Computed values

DFT-LDA run on ZrTaSi (P-62m) finished: formation energy from the elements = -0.7 eV per atom
r²SCAN run on LaPtGa5 (P4/mmm) finished: formation energy from the elements = -0.6 eV per atom
BEEF-vdW run on HfVPtS6 (Cm) (remark: doubtful: it includes the strain energy of another functional's geometry) finished: formation energy from the elements = -0.9 eV per atom
r²SCAN+rVV10 run on VOCl2 (C2/m) finished: formation energy from the elements = -2.0 eV per atom [experimental value: VOCl2 (Immm): formation enthalpy -165 kcal/mol (298 K)]
GGA-PBEsol run on TiSeO5 (C2/c) finished: formation energy from the elements = -1.7 eV per atom
SOGGA run on Ni5FeCo4 (P4/mmm) finished: formation energy from the elements = 0.1 eV per atom
PET-OMat-S (machine-learned potential) run on Ag3CrH6 (C2/m) (remark: doubtful: it relaxed to a cell whose proportions differ from the given one's by over 8%) finished: formation energy from the elements = 0.3 eV per atom
MACE-MPA-0+D3(BJ) (machine-learned potential) run on BeHg3Se3Te (Amm2) finished: formation energy from the elements = -0.2 eV per atom
GAM run on ZrRuSi (P4/nmm) (remark: doubtful: it relaxed to a cell whose proportions differ from the given one's by over 8%) finished: formation energy from the elements = -0.9 eV per atom
SCAN run on NbHfB2 (Amm2) (remark: doubtful: it includes the strain energy of another functional's geometry) finished: formation energy from the elements = -0.8 eV per atom
PET-OMat-S (machine-learned potential) run on PbCd4S3Se2 (C2/m) finished: formation energy from the elements = -0.5 eV per atom
MACE-MPA-0 (machine-learned potential) run on Co3Au3In2 (Pm) finished: formation energy from the elements = 0.1 eV per atom
r²SCAN run on NaRuFeP2 (C2) finished: formation energy from the elements = -0.5 eV per atom
r²SCAN run on BiInSb2Te6 (C2), C2 order with 54% unlike pairs (remark: doubtful: it includes the strain energy of another functional's geometry) finished: formation energy from the elements = -0.1 eV per atom
r²SCAN run on NbZr5N5 (C2/m) finished: formation energy from the elements = -1.7 eV per atom
r²SCAN+rVV10 run on CrIn (Fd-3m) finished: formation energy from the elements = 0.2 eV per atom
optB86b-vdW run on FeNiAl2 (P4/mmm) finished: formation energy from the elements = -0.6 eV per atom [experimental value: AlFe0.5Ni0.5 (alloy, Pm-3m): formation enthalpy -89 kJ/mol (high-temperature direct synthesis calorimetry)]
GGA-PBEsol run on Mg6Zn4CdSi (Cmmm) finished: formation energy from the elements = 0.0 eV per atom
PET-OMat-S (machine-learned potential) run on Cs2PuCl6 (P-3m1) finished: formation energy from the elements = -2.1 eV per atom [experimental value: formation enthalpy -1982 kJ/mol (298.15 K, selected value of the NEA critical review)]
r²SCAN run on Zr3TaMn8 (R3m), spins ferromagnetic (remark: doubtful: it includes the strain energy of another functional's geometry) finished: formation energy from the elements = 0.0 eV per atom
r²SCAN run on CaPt4In2Sn (R-3m) (remark: doubtful: it relaxed to a cell whose proportions differ from the given one's by over 8%) finished: formation energy from the elements = -0.6 eV per atom
SOGGA run on Ag4In3 (I4/mmm) finished: formation energy from the elements = 0.0 eV per atom
HSE run on Mn2Rh3Ge (P63/mmc) (remark: not the ground state) finished: formation energy from the elements = -0.5 eV per atom
r²SCAN run on Sc2MnCuSi4 (Amm2) (remark: doubtful: it includes the strain energy of another functional's geometry) finished: formation energy from the elements = -0.5 eV per atom